NiIn (P6/mmm): calculated and measured properties

### Formation energy
| source | value | notes |
|---|---|---|
| BEEF-vdW | -0.158 eV/atom | calculated |
| lab | -47.35 kJ/mol, or -0.2454 eV/atom | formation enthalpy, 298.15 K, experimental value quoted from Schmid |
| lab | -47.3 kJ/mol, or -0.245 eV per atom | formation enthalpy, at 298 K |